Simulation summary

| crystal | space group | measured | functional | result |
|---|---|---|---|---|
| GdVO4 | I41/a | GdVO4 (I41/amd): bulk modulus = 114.6 GPa (powder, ultrasonic measurements) | DFT-r2SCAN | gap slope with pressure 4.9 meV/GPa; computed gap slope with log volume -0.73 eV; computed least direct gap slope with log volume -0.73 eV; log moment slope with log volume 0.02; hydrostatic bulk modulus 151 GPa |
| Sr₂CaAlO₄F | Fmmm, No. 69 | - | DFT-r2SCAN | gap slope with pressure 85.9 meV/GPa; computed gap slope with log volume -9.07 eV; hydrostatic bulk modulus 106 GPa |
| C₁₂H₁₂N₂O₂ | P2₁/c, No. 14 | - | r²SCAN+rVV10 | gap slope with pressure -96.9 meV/GPa; computed gap slope with log volume 1.37 eV; computed least direct gap slope with log volume 1.53 eV; hydrostatic bulk modulus 14.1 GPa |
| ordered In₂.₅Ga₀.₅F₄ | I4̄, No. 82 | - | DFT-r2SCAN | gap slope with pressure -162 meV/GPa; computed gap slope with log volume 2.44 eV; computed least direct gap slope with log volume 1.67 eV; hydrostatic bulk modulus 15.1 GPa |
| Pb₃SnTe₄ | Pm3̄m, No. 221 | - | r²SCAN+rVV10 | gap slope with pressure -71.1 meV/GPa; computed gap slope with log volume 3.22 eV; computed least direct gap slope with log volume 3.22 eV; hydrostatic bulk modulus 45.3 GPa |
| C₃₀H₃₂N₂O₂S₂Si₂ | P1̄, No. 2 | - | r²SCAN+rVV10 | gap slope with pressure -45.1 meV/GPa; computed gap slope with log volume 0.48 eV; computed least direct gap slope with log volume 0.40 eV; hydrostatic bulk modulus 10.7 GPa |
| Mg₃BiSb | P3m1, No. 156 | - | r²SCAN+rVV10 | gap slope with pressure 21.0 meV/GPa; computed gap slope with log volume -0.94 eV; computed least direct gap slope with log volume -4.17 eV; hydrostatic bulk modulus 44.8 GPa |
| Ba₂MnF₆ | P3̄m1, No. 164 | - | r²SCAN+U | gap slope with pressure 40.8 meV/GPa; computed gap slope with log volume -3.06 eV; computed least direct gap slope with log volume -3.07 eV; log moment slope with log volume 0.00; hydrostatic bulk modulus 75.0 GPa |